Relaxed structures from a DFT study of Pb on Dy's site in Dy2O3 (Ia-3)

They can include metastable forms and reference structures, such as a clean host or a free molecule. Learned potentials proposed many of the starting structures, and made any amorphous part.

A periodic cell (Dy63O96Pb, charge +1), relaxed in r2SCAN:
160
Lattice="-10.5989 -10.5989 0 -10.5989 0 -10.5989 0 -10.5989 -10.5989" pbc="T T T"
O -12.062 -11.941 -20.214
O -14.851 -14.397 -19.829
O -17.27 -16.941 -19.699
Dy -13.589 -15.896 -18.548
Dy -12.908 -10.604 -18.529
Dy -15.904 -13.251 -18.205
Dy -10.573 -7.939 -18.195
O -17.273 -14.852 -17.391
O -14.525 -11.643 -17.4
O -9.222 -9.554 -17.389
O -16.941 -19.699 -17.271
O -14.852 -17.391 -17.273
O -11.652 -12.099 -17.289
O -12.097 -9.226 -16.971
O -19.698 -17.271 -16.942
O -14.405 -14.526 -16.947
Dy -13.251 -18.205 -15.904
Dy -15.897 -15.897 -15.897
Dy -18.548 -13.589 -15.896
Dy -13.252 -12.913 -15.896
Dy -10.596 -10.601 -15.896
Dy -7.946 -8.292 -15.887
O -14.397 -19.829 -14.851
O -17.391 -17.273 -14.852
O -12.096 -14.529 -14.855
O -9.107 -11.972 -14.856
O -14.398 -9.229 -14.856
O -11.643 -17.4 -14.525
O -16.947 -14.405 -14.526
O -14.854 -12.097 -14.529
O -9.558 -9.106 -14.527
O -11.642 -6.797 -14.528
O -14.526 -16.947 -14.405
O -19.829 -14.851 -14.397
O -9.229 -14.856 -14.399
O -11.971 -11.645 -14.411
O -6.669 -9.555 -14.4
Dy -15.895 -18.548 -13.589
Dy -10.6 -13.25 -13.588
Dy -18.205 -15.904 -13.251
Dy -12.912 -15.895 -13.253
Dy -3.002 -10.624 -13.259
Dy -12.905 -5.31 -13.251
Dy -13.587 -10.601 -13.25
Dy -8.293 -10.599 -13.247
Dy -10.605 -18.528 -12.909
Dy -15.895 -13.252 -12.913
Dy -5.31 -13.251 -12.905
Dy -10.598 -7.951 -12.905
O -11.941 -20.214 -12.061
O -9.226 -16.971 -12.097
O -14.529 -14.855 -12.097
O -17.288 -11.652 -12.1
O -6.67 -11.639 -12.091
O -11.971 -9.554 -12.095
O -9.225 -6.342 -12.09
O -11.645 -14.411 -11.971
O -9.554 -12.095 -11.971
O -14.855 -9.108 -11.972
O -4.226 -9.101 -11.971
O -6.341 -6.798 -11.968
O -11.644 -3.809 -11.976
O -20.214 -12.061 -11.941
O -12.099 -17.289 -11.652
O -17.4 -14.525 -11.643
O -6.797 -14.528 -11.642
O -14.411 -11.971 -11.645
O -3.809 -11.976 -11.644
O -9.101 -9.226 -11.644
O -12.091 -6.67 -11.639
Dy -7.938 -18.195 -10.574
Dy -10.602 -15.896 -10.596
Dy -13.249 -13.588 -10.6
Dy -18.528 -12.909 -10.604
Dy -7.951 -12.905 -10.598
Dy -15.896 -10.596 -10.601
Dy -10.598 -10.598 -10.598
Dy -5.302 -10.602 -10.596
Dy -13.246 -8.293 -10.599
Dy -2.669 -8.289 -10.593
Dy -7.947 -7.609 -10.597
Dy -10.596 -5.302 -10.602
Dy -5.298 -5.299 -10.599
Dy -13.259 -3.002 -10.624
O -9.106 -14.527 -9.558
O -12.095 -11.971 -9.554
O -17.388 -9.222 -9.553
O -6.787 -9.226 -9.552
O -14.399 -6.67 -9.555
O -3.797 -6.672 -9.554
O -9.098 -3.909 -9.545
O -0.984 -9.136 -9.256
O -9.553 -17.389 -9.222
O -14.856 -14.399 -9.229
O -16.971 -12.097 -9.226
O -6.342 -12.09 -9.225
O -11.643 -9.102 -9.226
O -9.552 -6.787 -9.227
O -11.972 -14.855 -9.107
O -9.225 -11.644 -9.102
O -14.527 -9.558 -9.106
O -3.909 -9.546 -9.098
O -6.668 -6.342 -9.101
O -11.971 -4.226 -9.101
O -9.256 -0.984 -9.136
Dy -10.599 -13.247 -8.293
Dy -15.888 -7.947 -8.292
Dy -5.302 -7.945 -8.285
Dy -10.593 -2.669 -8.289
Dy -12.904 -10.598 -7.951
Dy -8.291 -15.888 -7.947
Dy -18.195 -10.573 -7.939
Dy -7.609 -10.597 -7.947
Dy -8.284 -5.302 -7.945
Dy -2.992 -5.293 -7.946
Dy -10.596 -7.948 -7.609
Dy -5.302 -2.649 -7.608
O -14.528 -11.642 -6.797
O -9.226 -9.553 -6.787
O -11.968 -6.341 -6.798
O -1.368 -6.346 -6.801
O -6.671 -4.25 -6.792
O -9.554 -14.4 -6.669
O -11.639 -12.091 -6.67
O -6.342 -9.101 -6.668
O -4.25 -6.792 -6.672
O -9.554 -3.797 -6.672
O -6.798 -11.968 -6.341
O -12.09 -9.225 -6.342
O -9.1 -6.669 -6.343
O -3.806 -3.924 -6.345
O -6.8 -1.368 -6.346
Dy -13.251 -12.905 -5.31
Dy -10.601 -10.596 -5.302
Dy -5.298 -10.599 -5.299
Dy -7.944 -8.285 -5.302
Dy -2.649 -7.608 -5.301
Dy -10.598 -5.299 -5.299
Dy -5.3 -5.3 -5.3
Dy 0.001 -5.299 -5.299
Dy -7.946 -2.992 -5.293
Dy -5.299 0 -5.299
O -1.498 -3.926 -4.256
O -9.1 -11.971 -4.227
O -6.792 -6.672 -4.25
O -9.545 -9.098 -3.909
O -6.345 -3.806 -3.924
O -4.256 -1.499 -3.926
O -11.976 -11.644 -3.809
O -6.672 -9.555 -3.798
O -3.924 -6.345 -3.806
Dy -10.624 -13.259 -3.002
Dy -5.293 -7.946 -2.992
Dy -8.288 -10.593 -2.669
Dy -7.608 -5.302 -2.649
O -3.926 -4.256 -1.499
O -6.346 -6.801 -1.368
O -9.135 -9.256 -0.984
Dy -5.298 -5.299 0
Pb 0.001 0 0

A periodic cell (Dy63O96Pb, charge -1), relaxed in r2SCAN:
160
Lattice="-10.5989 -10.5989 0 -10.5989 0 -10.5989 0 -10.5989 -10.5989" pbc="T T T"
O -12.234 -12.063 -19.991
O -14.863 -14.414 -19.821
O -17.262 -16.936 -19.697
Dy -13.596 -15.904 -18.546
Dy -12.934 -10.575 -18.531
Dy -15.889 -13.246 -18.204
Dy -10.613 -7.941 -18.198
O -17.263 -14.853 -17.396
O -14.532 -11.64 -17.376
O -9.224 -9.547 -17.401
O -16.936 -19.697 -17.261
O -14.854 -17.396 -17.263
O -11.634 -12.091 -17.231
O -19.697 -17.262 -16.935
O -14.395 -14.523 -16.937
O -12.083 -9.221 -16.891
Dy -13.247 -18.204 -15.889
Dy -15.895 -15.895 -15.895
Dy -18.546 -13.595 -15.904
Dy -13.241 -12.899 -15.891
Dy -10.592 -10.599 -15.898
Dy -7.948 -8.287 -15.902
O -14.415 -19.821 -14.862
O -17.396 -17.263 -14.853
O -14.407 -9.222 -14.851
O -12.091 -14.519 -14.849
O -9.09 -11.972 -14.849
O -11.641 -17.376 -14.532
O -16.937 -14.395 -14.523
O -14.849 -12.091 -14.519
O -9.544 -9.098 -14.523
O -11.645 -6.795 -14.523
O -14.523 -16.937 -14.395
O -19.822 -14.863 -14.414
O -9.223 -14.852 -14.407
O -11.966 -11.638 -14.384
O -6.675 -9.552 -14.403
Dy -15.904 -18.545 -13.595
Dy -10.593 -13.246 -13.591
Dy -3.001 -10.584 -13.257
Dy -12.911 -5.295 -13.25
Dy -18.205 -15.889 -13.246
Dy -12.899 -15.891 -13.241
Dy -13.591 -10.593 -13.246
Dy -8.288 -10.599 -13.247
Dy -10.575 -18.531 -12.934
Dy -5.295 -13.25 -12.911
Dy -15.891 -13.241 -12.899
Dy -10.599 -7.95 -12.91
O -12.063 -19.99 -12.234
O -9.222 -16.891 -12.082
O -14.519 -14.849 -12.09
O -19.991 -12.233 -12.063
O -6.674 -11.654 -12.1
O -17.231 -11.633 -12.092
O -11.969 -9.553 -12.092
O -9.226 -6.349 -12.107
O -11.639 -14.385 -11.965
O -9.553 -12.093 -11.969
O -14.849 -9.09 -11.971
O -4.307 -9.115 -11.976
O -6.346 -6.79 -11.976
O -11.651 -3.797 -11.974
O -3.796 -11.974 -11.651
O -12.1 -6.674 -11.654
O -12.091 -17.231 -11.634
O -17.376 -14.531 -11.64
O -6.795 -14.523 -11.645
O -14.385 -11.966 -11.638
O -9.104 -9.228 -11.644
Dy -7.942 -18.198 -10.613
Dy -10.599 -15.898 -10.591
Dy -13.247 -13.591 -10.592
Dy -18.532 -12.934 -10.575
Dy -7.95 -12.91 -10.598
Dy -15.899 -10.592 -10.599
Dy -10.599 -10.599 -10.597
Dy -5.299 -10.606 -10.599
Dy -13.248 -8.287 -10.599
Dy -2.666 -8.264 -10.623
Dy -7.951 -7.606 -10.605
Dy -10.599 -5.299 -10.606
Dy -5.3 -5.299 -10.598
Dy -13.258 -3.001 -10.584
O -12.093 -11.969 -9.552
O -6.813 -9.232 -9.559
O -14.404 -6.674 -9.553
O -3.822 -6.666 -9.557
O -9.107 -3.966 -9.564
O -9.098 -14.523 -9.543
O -17.401 -9.224 -9.547
O -9.547 -17.401 -9.223
O -14.852 -14.406 -9.222
O -16.892 -12.082 -9.221
O -6.349 -12.107 -9.226
O -11.645 -9.104 -9.228
O -9.559 -6.813 -9.232
O -11.972 -14.849 -9.09
O -9.228 -11.645 -9.104
O -3.966 -9.564 -9.106
O -14.524 -9.544 -9.097
O -1.205 -8.967 -9.137
O -6.678 -6.348 -9.107
O -11.976 -4.307 -9.116
O -9.138 -1.204 -8.967
Dy -10.599 -13.248 -8.287
Dy -5.307 -7.956 -8.299
Dy -15.903 -7.948 -8.287
Dy -10.624 -2.666 -8.264
Dy -7.606 -10.605 -7.95
Dy -8.299 -5.307 -7.956
Dy -2.993 -5.309 -7.951
Dy -8.287 -15.903 -7.947
Dy -18.198 -10.613 -7.942
Dy -12.91 -10.598 -7.95
Dy -10.605 -7.951 -7.606
Dy -5.294 -2.652 -7.602
O -14.524 -11.645 -6.794
O -9.232 -9.559 -6.813
O -11.976 -6.345 -6.791
O -1.377 -6.336 -6.784
O -6.675 -4.261 -6.802
O -9.553 -14.403 -6.674
O -11.654 -12.1 -6.674
O -6.348 -9.107 -6.678
O -4.261 -6.802 -6.675
O -9.557 -3.821 -6.666
O -6.791 -11.976 -6.345
O -12.108 -9.226 -6.348
O -9.107 -6.678 -6.348
O -3.802 -3.935 -6.344
O -6.785 -1.376 -6.336
Dy -13.251 -12.911 -5.295
Dy -10.606 -10.599 -5.299
Dy -5.3 -10.598 -5.298
Dy -7.956 -8.298 -5.306
Dy -2.653 -7.603 -5.293
Dy -10.6 -5.298 -5.3
Dy -5.303 -5.302 -5.302
Dy -0.001 -5.3 -5.3
Dy -7.952 -2.993 -5.309
Dy -5.301 0 -5.299
O -9.115 -11.976 -4.307
O -6.802 -6.675 -4.261
O -1.502 -3.937 -4.262
O -9.564 -9.106 -3.966
O -6.344 -3.802 -3.935
O -4.263 -1.501 -3.936
O -11.974 -11.65 -3.796
O -6.666 -9.557 -3.821
O -3.935 -6.344 -3.802
Dy -10.585 -13.257 -3.001
Dy -5.309 -7.951 -2.993
Dy -8.264 -10.623 -2.666
Dy -7.603 -5.293 -2.652
O -3.937 -4.263 -1.501
O -6.336 -6.784 -1.376
O -8.967 -9.138 -1.204
Dy -5.301 -5.3 0
Pb -0.002 -0.002 -0.002

A periodic cell (Dy63O96Pb, charge -3), relaxed in r2SCAN with forces of up to 0.11 eV/Å left:
160
Lattice="-10.5989 -10.5989 0 -10.5989 0 -10.5989 0 -10.5989 -10.5989" pbc="T T T"
Dy -15.884 -15.883 -21.193
O -14.866 -14.409 -19.827
O -12.329 -12.122 -19.836
O -17.249 -16.928 -19.686
Dy -13.591 -15.884 -18.574
Dy -12.942 -10.535 -18.526
Dy -15.877 -13.247 -18.216
Dy -10.623 -7.953 -18.223
O -17.261 -14.85 -17.387
O -14.533 -11.637 -17.362
O -9.22 -9.545 -17.387
O -14.851 -17.387 -17.26
O -16.928 -19.687 -17.248
O -11.616 -12.103 -17.178
O -19.687 -17.249 -16.926
O -14.39 -14.52 -16.939
O -12.067 -9.224 -16.842
Dy -15.882 -21.194 -15.883
Dy -13.248 -18.217 -15.876
Dy -15.89 -15.889 -15.888
Dy -18.575 -13.59 -15.883
Dy -13.243 -12.896 -15.889
Dy -10.585 -10.599 -15.9
Dy -7.947 -8.285 -15.902
Dy -10.595 -5.284 -15.881
O -14.409 -19.829 -14.864
O -12.089 -14.517 -14.852
O -14.412 -9.224 -14.854
O -17.388 -17.261 -14.85
O -9.087 -11.984 -14.844
O -11.638 -17.363 -14.532
O -16.94 -14.39 -14.519
O -14.853 -12.088 -14.516
O -9.537 -9.098 -14.52
O -11.646 -6.801 -14.525
O -14.52 -16.94 -14.389
O -19.829 -14.864 -14.408
O -9.224 -14.856 -14.411
O -11.965 -11.64 -14.371
O -6.676 -9.558 -14.399
Dy -15.884 -18.575 -13.589
Dy -10.597 -13.252 -13.593
Dy -13.594 -10.597 -13.251
Dy -8.294 -10.605 -13.253
Dy -12.911 -5.316 -13.253
Dy -18.217 -15.877 -13.247
Dy -12.896 -15.889 -13.242
Dy -2.931 -10.687 -13.174
Dy -10.536 -18.527 -12.942
Dy -5.316 -13.254 -12.91
Dy -15.889 -13.243 -12.895
Dy -10.601 -7.962 -12.915
O -12.122 -19.836 -12.327
O -9.224 -16.844 -12.066
O -14.518 -14.853 -12.088
O -19.837 -12.326 -12.12
O -6.721 -11.666 -12.105
O -17.179 -11.616 -12.102
O -11.971 -9.569 -12.097
O -9.217 -6.383 -12.119
O -11.64 -14.372 -11.964
O -9.569 -12.099 -11.97
O -14.845 -9.087 -11.982
O -4.334 -9.149 -11.968
O -6.34 -6.796 -11.976
O -11.615 -3.941 -12.011
O -12.106 -6.721 -11.665
O -12.103 -17.178 -11.616
O -17.363 -14.533 -11.637
O -6.802 -14.526 -11.646
O -14.373 -11.965 -11.639
O -3.941 -12.013 -11.614
O -9.109 -9.241 -11.648
Dy -13.175 -2.932 -10.686
Dy -7.954 -18.224 -10.622
Dy -10.599 -15.901 -10.585
Dy -13.252 -13.594 -10.596
Dy -7.962 -12.916 -10.6
Dy -15.901 -10.586 -10.598
Dy -10.605 -10.605 -10.604
Dy -5.328 -10.61 -10.603
Dy -13.254 -8.294 -10.604
Dy -2.678 -8.233 -10.635
Dy -7.952 -7.618 -10.612
Dy -10.603 -5.329 -10.609
Dy -5.31 -5.301 -10.603
Dy -18.527 -12.942 -10.535
O -12.099 -11.971 -9.568
O -14.4 -6.676 -9.558
O -3.853 -6.661 -9.562
O -9.097 -4.026 -9.59
O -9.098 -14.521 -9.536
O -17.388 -9.22 -9.544
O -6.848 -9.235 -9.55
O -9.545 -17.388 -9.219
O -14.856 -14.412 -9.223
O -16.844 -12.068 -9.223
O -6.383 -12.12 -9.216
O -11.649 -9.11 -9.24
O -9.551 -6.848 -9.234
O -11.984 -14.845 -9.086
O -9.241 -11.649 -9.109
O -4.027 -9.591 -9.096
O -14.521 -9.538 -9.096
O -6.687 -6.353 -9.114
O -11.969 -4.333 -9.148
O -1.379 -8.828 -9.049
O -9.052 -1.376 -8.831
Dy -10.605 -13.254 -8.293
Dy -5.32 -7.967 -8.306
Dy -15.904 -7.947 -8.284
Dy -10.636 -2.677 -8.233
Dy -18.224 -10.623 -7.952
Dy -12.916 -10.601 -7.961
Dy -7.617 -10.612 -7.951
Dy -8.307 -5.32 -7.967
Dy -2.996 -5.329 -7.956
Dy -8.285 -15.904 -7.946
Dy -10.612 -7.952 -7.617
Dy -5.298 -2.647 -7.604
O -14.526 -11.647 -6.801
O -9.235 -9.551 -6.847
O -11.978 -6.341 -6.795
O -1.378 -6.328 -6.774
O -6.682 -4.267 -6.816
O -9.558 -14.4 -6.675
O -11.665 -12.106 -6.721
O -6.353 -9.115 -6.686
O -4.268 -6.817 -6.681
O -9.562 -3.852 -6.66
O -12.12 -9.217 -6.382
O -9.116 -6.687 -6.352
O -3.816 -3.954 -6.359
O -6.796 -11.977 -6.34
O -6.775 -1.378 -6.328
Dy -13.253 -12.911 -5.316
Dy -10.61 -10.603 -5.328
Dy -5.301 -10.604 -5.309
Dy -7.967 -8.307 -5.319
Dy -2.647 -7.605 -5.296
Dy -10.605 -5.31 -5.3
Dy -5.313 -5.313 -5.312
Dy -7.958 -2.996 -5.328
O -9.149 -11.969 -4.332
O -6.817 -6.681 -4.267
O -1.525 -3.934 -4.264
O -9.591 -9.097 -4.026
O -6.36 -3.817 -3.952
O -12.012 -11.614 -3.941
O -6.661 -9.561 -3.851
O -4.265 -1.525 -3.934
O -3.953 -6.359 -3.816
Dy -5.328 -7.957 -2.995
Dy -10.687 -13.173 -2.93
Dy -8.234 -10.636 -2.676
Dy -7.605 -5.297 -2.646
O -3.935 -4.266 -1.524
O -8.833 -9.052 -1.375
O -6.329 -6.776 -1.377
Pb -0.347 -0.347 -0.345

A periodic cell (Dy63O96Pb, charge -2, atomic moments summing to 0.5 μB), relaxed in r2SCAN:
160
Lattice="-10.5989 -10.5989 0 -10.5989 0 -10.5989 0 -10.5989 -10.5989" pbc="T T T"
O -12.297 -12.102 -19.874
O -14.857 -14.408 -19.83
O -17.26 -16.937 -19.696
Dy -13.592 -15.896 -18.56
Dy -12.946 -10.553 -18.519
Dy -15.882 -13.246 -18.209
Dy -10.622 -7.957 -18.225
O -17.262 -14.853 -17.394
O -14.536 -11.641 -17.361
O -9.226 -9.548 -17.395
O -16.938 -19.696 -17.259
O -14.854 -17.394 -17.261
O -11.62 -12.098 -17.191
O -19.697 -17.259 -16.937
O -14.392 -14.523 -16.938
O -12.076 -9.218 -16.871
Dy -13.247 -18.209 -15.881
Dy -15.894 -15.893 -15.893
Dy -10.603 -15.898 -15.898
Dy -18.56 -13.591 -15.896
Dy -13.242 -12.898 -15.886
Dy -15.899 -10.602 -15.898
Dy -10.591 -10.595 -15.895
Dy -5.294 -10.597 -15.891
Dy -7.951 -8.286 -15.905
O -14.409 -19.83 -14.856
O -17.395 -17.261 -14.853
O -14.406 -9.222 -14.851
O -12.088 -14.514 -14.848
O -9.088 -11.974 -14.844
O -11.641 -17.361 -14.536
O -16.939 -14.391 -14.523
O -14.849 -12.088 -14.514
O -9.54 -9.095 -14.519
O -11.644 -6.795 -14.524
O -14.524 -16.938 -14.392
O -19.83 -14.856 -14.408
O -9.223 -14.852 -14.405
O -11.964 -11.636 -14.374
O -6.676 -9.554 -14.403
Dy -15.896 -18.56 -13.591
Dy -10.594 -13.245 -13.589
Dy -18.21 -15.881 -13.247
Dy -12.898 -15.886 -13.241
Dy -13.59 -10.594 -13.245
Dy -8.29 -10.599 -13.248
Dy -2.964 -10.624 -13.215
Dy -12.906 -5.303 -13.247
Dy -10.554 -18.519 -12.945
Dy -15.887 -13.241 -12.898
Dy -5.304 -13.247 -12.906
Dy -10.598 -7.953 -12.91
O -12.103 -19.873 -12.296
O -9.219 -16.871 -12.075
O -14.515 -14.848 -12.088
O -19.874 -12.296 -12.102
O -6.696 -11.655 -12.1
O -17.192 -11.619 -12.099
O -11.968 -9.558 -12.092
O -9.219 -6.363 -12.11
O -11.636 -14.374 -11.964
O -9.559 -12.092 -11.967
O -14.845 -9.087 -11.974
O -4.323 -9.128 -11.968
O -6.342 -6.792 -11.976
O -11.628 -3.868 -11.987
O -12.1 -6.696 -11.656
O -12.099 -17.191 -11.62
O -17.362 -14.536 -11.641
O -6.796 -14.523 -11.643
O -14.375 -11.964 -11.636
O -3.869 -11.988 -11.628
O -9.105 -9.231 -11.644
Dy -7.958 -18.225 -10.621
Dy -15.899 -15.898 -10.602
Dy -10.595 -15.895 -10.59
Dy -13.245 -13.589 -10.593
Dy -18.52 -12.945 -10.553
Dy -7.954 -12.91 -10.597
Dy -15.896 -10.59 -10.595
Dy -10.599 -10.598 -10.598
Dy -5.313 -10.603 -10.597
Dy -13.249 -8.289 -10.599
Dy -2.671 -8.242 -10.628
Dy -7.949 -7.61 -10.606
Dy -15.892 -5.293 -10.597
Dy -10.598 -5.313 -10.603
Dy -13.216 -2.964 -10.624
O -12.093 -11.967 -9.558
O -6.829 -9.23 -9.551
O -14.404 -6.675 -9.554
O -3.833 -6.659 -9.552
O -9.095 -3.998 -9.57
O -9.095 -14.519 -9.539
O -17.396 -9.225 -9.548
O -9.549 -17.395 -9.225
O -14.852 -14.405 -9.222
O -16.872 -12.075 -9.218
O -6.364 -12.11 -9.219
O -11.645 -9.104 -9.231
O -9.551 -6.829 -9.23
O -11.975 -14.844 -9.087
O -9.232 -11.644 -9.105
O -3.999 -9.57 -9.094
O -14.52 -9.54 -9.095
O -1.278 -8.936 -9.122
O -6.68 -6.346 -9.111
O -11.969 -4.322 -9.128
O -9.123 -1.277 -8.937
Dy -10.599 -13.248 -8.289
Dy -15.906 -7.95 -8.286
Dy -5.314 -7.956 -8.297
Dy -10.629 -2.671 -8.242
Dy -8.287 -15.906 -7.95
Dy -18.226 -10.621 -7.957
Dy -12.911 -10.597 -7.953
Dy -8.298 -5.313 -7.956
Dy -2.993 -5.312 -7.951
Dy -7.611 -10.605 -7.948
Dy -10.606 -7.948 -7.61
Dy -5.294 -2.646 -7.601
O -14.524 -11.643 -6.795
O -9.231 -9.55 -6.829
O -11.977 -6.341 -6.792
O -1.376 -6.336 -6.785
O -6.674 -4.261 -6.805
O -9.555 -14.403 -6.675
O -11.656 -12.099 -6.696
O -6.347 -9.111 -6.679
O -4.262 -6.805 -6.673
O -9.553 -3.832 -6.659
O -12.111 -9.219 -6.363
O -6.792 -11.976 -6.342
O -9.111 -6.679 -6.346
O -3.806 -3.939 -6.348
O -6.785 -1.375 -6.336
Dy -10.597 -15.891 -5.293
Dy -13.248 -12.906 -5.304
Dy -10.604 -10.597 -5.313
Dy -7.956 -8.297 -5.313
Dy -2.647 -7.601 -5.293
Dy -5.305 -5.304 -5.304
Dy -7.952 -2.992 -5.312
O -9.129 -11.969 -4.322
O -6.806 -6.673 -4.261
O -1.512 -3.933 -4.261
O -9.57 -9.094 -3.998
O -11.988 -11.627 -3.869
O -6.349 -3.806 -3.939
O -4.262 -1.511 -3.933
O -6.66 -9.552 -3.832
O -3.94 -6.348 -3.806
Dy -10.625 -13.215 -2.964
Dy -5.313 -7.951 -2.992
Dy -8.243 -10.628 -2.671
Dy -7.602 -5.293 -2.647
O -3.934 -4.261 -1.511
O -6.337 -6.785 -1.375
O -8.938 -9.123 -1.277
Pb -0.193 -0.192 -0.192

A periodic cell (Dy63O96Pb, atomic moments summing to 0.9 μB), relaxed in r2SCAN:
160
Lattice="-10.5989 -10.5989 0 -10.5989 0 -10.5989 0 -10.5989 -10.5989" pbc="T T T"
O -12.152 -12.004 -20.093
O -14.857 -14.407 -19.826
O -17.266 -16.939 -19.696
Dy -13.592 -15.9 -18.548
Dy -12.922 -10.589 -18.527
Dy -15.895 -13.248 -18.206
Dy -10.595 -7.941 -18.195
O -17.268 -14.851 -17.394
O -14.529 -11.642 -17.386
O -9.222 -9.55 -17.393
O -16.939 -19.696 -17.265
O -14.852 -17.394 -17.267
O -11.644 -12.095 -17.26
O -19.697 -17.265 -16.939
O -14.4 -14.526 -16.942
O -12.089 -9.225 -16.928
Dy -13.248 -18.206 -15.894
Dy -15.897 -15.896 -15.896
Dy -18.548 -13.592 -15.9
Dy -13.247 -12.905 -15.894
Dy -10.595 -10.602 -15.896
Dy -7.947 -8.289 -15.894
O -14.407 -19.826 -14.857
O -17.394 -17.268 -14.851
O -12.094 -14.524 -14.852
O -9.099 -11.972 -14.851
O -14.403 -9.225 -14.853
O -11.642 -17.386 -14.529
O -16.942 -14.4 -14.525
O -14.852 -12.093 -14.525
O -9.552 -9.103 -14.525
O -11.643 -6.796 -14.525
O -14.526 -16.942 -14.4
O -19.827 -14.857 -14.407
O -9.226 -14.853 -14.403
O -11.969 -11.642 -14.397
O -6.672 -9.555 -14.402
Dy -15.9 -18.548 -13.592
Dy -10.597 -13.248 -13.59
Dy -3.003 -10.604 -13.257
Dy -12.909 -5.304 -13.251
Dy -18.206 -15.894 -13.248
Dy -12.906 -15.893 -13.247
Dy -13.59 -10.597 -13.248
Dy -8.291 -10.599 -13.246
Dy -10.589 -18.526 -12.922
Dy -5.303 -13.251 -12.909
Dy -15.894 -13.247 -12.906
Dy -10.599 -7.951 -12.907
O -12.004 -20.093 -12.152
O -9.225 -16.928 -12.089
O -14.525 -14.852 -12.093
O -17.26 -11.644 -12.096
O -6.672 -11.646 -12.094
O -11.971 -9.554 -12.094
O -9.226 -6.346 -12.099
O -11.643 -14.397 -11.969
O -20.093 -12.152 -12.004
O -9.554 -12.094 -11.97
O -14.851 -9.099 -11.972
O -4.27 -9.109 -11.973
O -6.344 -6.794 -11.972
O -11.647 -3.805 -11.975
O -12.095 -17.26 -11.645
O -17.387 -14.529 -11.642
O -6.796 -14.525 -11.642
O -14.397 -11.969 -11.642
O -3.805 -11.975 -11.647
O -9.104 -9.227 -11.644
O -12.095 -6.672 -11.646
Dy -7.941 -18.195 -10.595
Dy -10.603 -15.896 -10.595
Dy -13.248 -13.59 -10.597
Dy -18.527 -12.922 -10.589
Dy -7.951 -12.907 -10.599
Dy -15.896 -10.595 -10.603
Dy -10.599 -10.598 -10.598
Dy -5.301 -10.603 -10.595
Dy -13.247 -8.29 -10.599
Dy -2.671 -8.276 -10.608
Dy -7.949 -7.608 -10.601
Dy -10.595 -5.302 -10.603
Dy -5.3 -5.299 -10.598
Dy -13.257 -3.003 -10.604
O -9.103 -14.525 -9.552
O -12.094 -11.97 -9.553
O -17.393 -9.222 -9.55
O -6.801 -9.228 -9.555
O -14.402 -6.672 -9.555
O -3.812 -6.668 -9.555
O -9.102 -3.937 -9.553
O -9.551 -17.393 -9.222
O -14.854 -14.403 -9.225
O -16.928 -12.089 -9.225
O -6.346 -12.099 -9.225
O -11.644 -9.103 -9.227
O -1.104 -9.046 -9.194
O -9.555 -6.801 -9.229
O -11.972 -14.851 -9.098
O -9.227 -11.644 -9.103
O -14.526 -9.552 -9.103
O -3.938 -9.553 -9.102
O -6.673 -6.345 -9.104
O -11.973 -4.27 -9.109
O -9.194 -1.104 -9.046
Dy -10.599 -13.247 -8.29
Dy -5.304 -7.951 -8.292
Dy -15.894 -7.947 -8.289
Dy -10.608 -2.671 -8.276
Dy -12.907 -10.598 -7.951
Dy -8.292 -5.304 -7.951
Dy -8.289 -15.894 -7.947
Dy -18.196 -10.594 -7.941
Dy -7.608 -10.601 -7.949
Dy -2.992 -5.303 -7.95
Dy -10.601 -7.949 -7.607
Dy -5.298 -2.65 -7.606
O -14.526 -11.642 -6.796
O -9.229 -9.555 -6.801
O -11.972 -6.344 -6.795
O -1.371 -6.341 -6.791
O -6.672 -4.256 -6.797
O -9.555 -14.402 -6.672
O -11.646 -12.094 -6.672
O -6.345 -9.104 -6.673
O -4.256 -6.797 -6.672
O -9.555 -3.811 -6.669
O -6.795 -11.972 -6.344
O -12.099 -9.225 -6.346
O -9.105 -6.673 -6.345
O -3.804 -3.93 -6.346
O -6.791 -1.371 -6.341
Dy -13.251 -12.909 -5.304
Dy -10.603 -10.595 -5.302
Dy -5.3 -10.598 -5.299
Dy -7.951 -8.292 -5.304
Dy -2.65 -7.606 -5.298
Dy -10.599 -5.299 -5.3
Dy -5.301 -5.3 -5.3
Dy 0 -5.3 -5.299
Dy -7.95 -2.992 -5.303
Dy -5.301 0 -5.3
O -9.109 -11.973 -4.27
O -6.798 -6.672 -4.256
O -1.501 -3.932 -4.259
O -9.553 -9.102 -3.937
O -6.346 -3.803 -3.93
O -4.26 -1.501 -3.933
O -11.975 -11.647 -3.805
O -6.669 -9.555 -3.811
O -3.93 -6.346 -3.804
Dy -10.604 -13.256 -3.003
Dy -5.303 -7.95 -2.992
Dy -8.276 -10.608 -2.671
Dy -7.606 -5.297 -2.65
O -3.933 -4.26 -1.501
O -6.341 -6.791 -1.371
O -9.046 -9.194 -1.104
Dy -5.3 -5.299 0.001
Pb 0 -0.001 0
